* LiSc2TaO6 [R3]: GW (G0W0@PBEsol) calculated minimum direct energy gap 6.392 eV
* ordered Cd0.8Zn0.2S0.4Se0.6 [Imm2]: PET-OMat-S (machine-learned potential) formation energy from the elements -0.65 eV per atom
* AuAgF6 [P312]: SevenNet-0 (machine-learned potential) Hill shear modulus 7.36 GPa, Hill Young's modulus E_H 20.30 GPa, elastic stiffness c11 32.33 GPa, elastic stiffness c12 20.98 GPa, elastic stiffness c13 26.59 GPa, elastic stiffness c33 53.22 GPa
* CsCl2 [C2/m], on the lattice of CsBr2: PBE0 calculated band gap 4.99 eV
* LaTaAs [P4/nmm]: HSEsol (remark: without LO-TO splitting) highest optical phonon frequency at Γ 224 1/cm
* W2Nb5 [R-3m], on the lattice of Ta2Nb5: DFT-r2SCAN (remark: without LO-TO splitting) highest optical phonon frequency at Γ 223 1/cm
* Hf3Rh [Fm-3m]: DFT-r2SCAN volumetric mass density 13.99 g/cm^3, mean nearest-neighbor separation 2.909 angstrom, length of lattice vector a 6.717 angstrom, average distance from the Hf site to its 8 nearest neighbors 2.909 angstrom
* LaCuS2 [P3m1], at 2 GPa: DFT-r2SCAN length of lattice vector a 4.062 angstrom, cell parameter along the c axis 6.195 angstrom, volumetric mass density 5.001 g/cm^3, mean nearest-neighbor separation 2.439 angstrom, shortest Cu–X distance (X in the first shell) 2.267 angstrom, maximum first-shell bond length around copper 2.432 angstrom [measured: LaCuS2 (monoclinic, P21/c) at ambient pressure: density 5.29 g/cm³ (single crystal, directly measured density)]
* Zr3S2Se4 [R3], at 1 GPa: rVV10 softest optical mode frequency at q = 0 (negative if unstable) 62.43 1/cm
* Ta3Mo3Ge2Si [P-62m]: DFT-PBEsol resistivity ρ at 300 K 56.1 μΩ cm
* ordered MgS0.5Te0.5 [R3m], +1.5% shear strain between [1-100] and [0001]: DFT-r2SCAN softest optical mode frequency at q = 0 (negative if unstable) 30.68 1/cm, one-third of the trace of the high-frequency dielectric tensor 4.496, static refractive index n(0) averaged over directions 2.120
* SrPH [R3m]: B3PW91 calculated minimum direct energy gap 3.144 eV
* Y2In2Se [R-3m]: PET-OMat-S (machine-learned potential) bulk elastic modulus 57 GPa
* In3BN2P2 [P-4m2]: DFT-PBEsol bulk elastic modulus 116 GPa
* K2NaSc3Se6 [Cm]: MACE-MPA-0+D3(BJ) (machine-learned potential) bulk elastic modulus 45 GPa
* CsCl-type LiPd, +3% biaxial strain in the (111) plane, other dimensions held: DFT-PBEsol DOS near E_F (about ±0.2 eV) 0.356 states/eV per atom, average v_F 7.471 10⁵ m/s, strain energy 13.15 meV per atom, mean biaxial stress (tension positive) 5.224 GPa
* GeO2 [Cc]: DFT-r2SCAN mean atomic volume 16.1 Å3/atom [measured: GeO2 (P42/mnm): volume 9.22 Å³/atom (diffraction)]
* ReNb2S2Se4 [P3m1]: r²SCAN+rVV10 DOS near E_F (about ±0.2 eV) 0.651 states/eV per atom, spin polarization P close to the Fermi level 27.77 %, largest on-site spin moment 0.689 μB
* Ba2PdCu [R3m]: DFT-HSE06 DOS near E_F (about ±0.2 eV) 0.732 states/eV per atom, average v_F 4.269 10⁵ m/s
* CuGa7 [Fm-3m]: DFT-HSE06 calculated band gap 0.00 eV
* As2O2Se [I4/mmm]: SCAN DOS near E_F (about ±0.2 eV) 0.043 states/eV per atom
* TiNi2 [Cmcm], +2% uniaxial strain along [010]: HISS calculated band gap 0.00 eV
* Ti2Pt [C2/m]: DFT-PBEsol mean atomic volume 15.5 Å3/atom
* ordered Mg0.5Hg0.5Te [Pmn21], at 4 GPa: DFT-HSE06 softest optical mode frequency at q = 0 (negative if unstable) 16.34 1/cm
* CoNiAs [P-62m]: DFT-HSE06 DOS near E_F (about ±0.4 eV) 0.371 states/eV per atom
* ordered Cs0.5K1.5Te [P-4m2]: DFT-r2SCAN directional harmonic mean hole mass ⟨1/m_h*⟩⁻¹ 2.174 m_0
* BaTeI [Immm]: DFT-HSE06 calculated band gap 1.73 eV
* MgCd2BeS4 [Pm]: DFT-PBEsol formation energy from the elements -0.89 eV per atom
* MgScNS [P4/mmm]: PET-OMat-S+D3(BJ) (machine-learned potential) mean atomic volume 14.1 Å3/atom
* WIr2Cu [I4/mmm]: BEEF-vdW softest optical mode frequency at q = 0 (negative if unstable) 121.7 1/cm
* V2CuCS2 [P3m1]: TPSS mean atomic volume 12.8 Å3/atom
* Ba2FeH6 [Fm-3m]: PET-OMat-S (machine-learned potential) mean atomic volume 13.8 Å3/atom